Computed values

HSE predicts that alpha-LiFeO2-type LiInO2 has a theoretical E_g^dir of 4.10 eV and a theoretical energy gap including spin-orbit interaction of 3.39 eV. When it is measured, the optical gap is 4.0 eV (from a Tauc plot, at an unstated temperature, by diffuse reflectance, on a powder).
r²SCAN+rVV10 predicts that Ga2SbP (P-4m2) has a formation energy per atom of -0.28 eV/atom.
r²SCAN+rVV10 gives Ga2SeS2 (I4_1md) a bulk modulus of 33 GPa.
r²SCAN gives Ni4Ga3Ge (R3) a modulus of elasticity in shear of 75 GPa and a tensile modulus of 196 GPa.
r²SCAN+rVV10 gives CdMoN2 (P63mc) a magnetic moment per atom of 0.00 Bohr magnetons per atom.
HSE predicts that AcAgOSe (P4/nmm) has a magnetic moment per atom of 0.00 Bohr magnetons per atom.
r²SCAN predicts that the HfTa5C5(101) surface (C2/m) has a work function of 3.65 eV.
r²SCAN gives HfZr5N4 (C2/m) a formation energy per atom of -1.57 eV/atom.